First-principles data

Task: estimate the r2SCAN meta-GGA result for Pd substituting for Ru in RuO2 (Pa-3) (1 in 8).
Answer: lattice constant a 4.849 Å, mean distance from the doped site to its 6 nearest neighbours 2.057 Å and change in volume per atom 0.651 %

Q: What does r2SCAN meta-GGA give for Pd on the Hf site in zircon-type hafnium silicate (1 in 8)?
A: The lattice constant a is 6.548 Å, the lattice constant c is 6.027 Å, the mean distance from the doped site to its 8 nearest neighbours is 2.235 Å and the change in volume per atom is -0.125 %.

Task: estimate the r2SCAN meta-GGA result for F on the O site in Ba2O6RuZr (I4/mmm) (1 in 18).
Answer: lattice constant a 5.823 Å, lattice constant c 8.186 Å, mean distance from the doped site to its 2 nearest neighbours 2.164 Å and change in volume per atom 0.874 %

Task: estimate the DFT (PBEsol) result for Co4Ta (I4/m).
Answer: lattice constant a 5.696 Å, lattice constant c 3.538 Å, density 12.06 g/cm³, mean distance to the nearest neighbour 2.421 Å and mean distance from Ta to its 12 nearest neighbours 2.560 Å

Task: estimate the r2SCAN meta-GGA result for Pb on the In site (site 2 of 4) in Au3BiIn4Sn (P3m1) (1 in 16).
Answer: lattice constant a 4.666 Å, lattice constant c 11.96 Å, mean distance from the doped site to its 4 nearest neighbours 2.953 Å and change in volume per atom 0.840 %

Q: What does r2SCAN meta-GGA give for Rb2SnTe5 (Fmmm) (remark: doubtful: the k-mesh, or the interpolation on it, may be too coarse)?
A: The lattice constant a is 12.40 Å and the lattice constant b is 12.63 Å.

Task: estimate the r2SCAN meta-GGA result for Pb on the Al site in AlCd2LiSe4 (I-4) (1 in 5).
Answer: lattice constant a 5.933 Å, lattice constant c 11.98 Å, mean distance from the doped site to its 4 nearest neighbours 2.788 Å and change in volume per atom 2.579 %

Q: What does r²SCAN+rVV10 give for BiSb3Sn2Te8 (Cm)?
A: The lattice constant a is 7.538 Å, the lattice constant b is 4.352 Å and the lattice constant c is 28.26 Å.

Task: estimate the r2SCAN meta-GGA result for Ca on the Ag site in L1₂-ordered AgPt3 (1 in 8).
Answer: lattice constant a 3.981 Å, mean distance from the doped site to its 12 nearest neighbours 2.840 Å and change in volume per atom 0.997 %

Task: estimate the r2SCAN meta-GGA result for S substituting for O in BaSrCa2Sb2O (I4mm) (1 in 5).
Answer: lattice constant a 4.903 Å, lattice constant c 17.54 Å, mean distance from the doped site to its 5 nearest neighbours 2.716 Å and change in volume per atom 2.998 %

Q: What does HSE06 hybrid DFT give for Mg substituting for Sr in SrO2 (Cmcm) (25% Mg)?
A: The lattice constant a is 4.188 Å, the lattice constant b is 8.221 Å, the lattice constant c is 4.890 Å, the mean distance from the doped site to its 8 nearest neighbours is 2.397 Å and the change in volume per atom is -19.58 %.

Q: What does r2SCAN meta-GGA give for tungsten diphosphide (Cmc21)?
A: The lattice constant a is 3.180 Å, the lattice constant b is 11.18 Å and the lattice constant c is 4.994 Å.
In experiments on WP2 (Cmc21), a = 3.168, b = 11.165, c = 4.975 Å (295 K, X-ray diffraction, on the paper's own axes).

Task: estimate the r2SCAN meta-GGA result for CN2Nb3 (R32).
Answer: lattice constant a 5.220 Å and lattice constant c 16.49 Å

Task: estimate the r2SCAN meta-GGA result for Lu on the Sc site in As4Ca2Pd3Sc (P-4m2) (1 in 4).
Answer: lattice constant a 4.279 Å, lattice constant c 10.97 Å, mean distance from the doped site to its 8 nearest neighbours 2.886 Å and change in volume per atom 0.720 %

Task: estimate the r2SCAN meta-GGA result for Mn substituting for Ag (site 2 of 2) in BaAg2SnS3Se (P1) (1 in 8).
Answer: lattice constant a 6.437 Å, lattice constant b 6.516 Å, lattice constant c 6.582 Å, mean distance from the doped site to its 5 nearest neighbours 2.665 Å and change in volume per atom -0.515 %

Q: What does DFT (PBEsol) give for Hf substituting for W in WMo5Co7 (R3m) (1 in 4)?
A: The lattice constant a is 4.700 Å, the lattice constant c is 25.21 Å, the mean distance from the doped site to its 16 nearest neighbours is 2.803 Å and the change in volume per atom is 0.636 %.